[SCAN] HfTi5Ge4 [No. 83]: mean density of states in a window of roughly ±0.2 eV centred on E_F = 0.785 states/eV per atom
[PET-MAD-S 1.6 (machine-learned potential)] Rb2Ge3Te5 [No. 12] (remark: without LO-TO splitting): highest-frequency Γ mode without LO–TO splitting = 205 cm-1
[MACE-MPA-0 (machine-learned potential)] HfTiPd2Ge4 [No. 99]: atomic volume = 16.8 Å³ per atom
[r2SCAN meta-GGA] indium germanate [No. 96], fixed Y2Ge2O7 cell: static k value = 14.4
[r2SCAN+rVV10] C18H4F4N4S4 [No. 2], under 1 GPa: atomic volume = 11.1 Å³ per atom [experiment: C18H4F4N4S4 (P-1) at ambient pressure: volume = 12.15 Å³/atom (93 K, diffraction)]
[HSE06 hybrid DFT] GaAlNSb [No. 156]: calculated E_g = 0.00 eV
[r2SCAN meta-GGA] Pd6NiBi [No. 123], under uniaxial strain of +2% in the [001] direction, other dimensions fixed (remark: doubtful): orbital part of the moment on the most strongly magnetic element = 0.063 μB, strain energy = 3.332 meV atom⁻¹, longitudinal stress in uniaxial tension (+) or compression (−) = 3.398 GPa
[HSE06 hybrid DFT] BaSr3O3 [No. 46]: atomic volume = 27.7 Å³ per atom
[HSE06+BSE] C5H8F4N2O [C2/c], at 1 GPa: exciton binding energy (lowest direct state) = 3.054 eV, n_BSE(589 nm) = 1.642
[HSE06 hybrid DFT] HfCo7 [P-6m2] (remark: doubtful: it relaxed to a cell whose proportions differ from the given one's by over 8%): frequency of the lowest Γ-point optical mode (negative values denote imaginary frequencies) = -822.6 cm-1
[PET-MAD-S 1.6 (machine-learned potential)] Pt2Al [No. 62], biaxially strained by +2.4% in the (010) plane, cell otherwise fixed: strain energy = 18.59 meV atom⁻¹, average of the two in-plane principal stresses (tension taken as positive) = 8.113 GPa
[r2SCAN meta-GGA] Y2AgCd [No. 123], +2.4% (001) biaxial strain: out-of-plane strain ε_⊥ for the (001) orientation = -2.262 %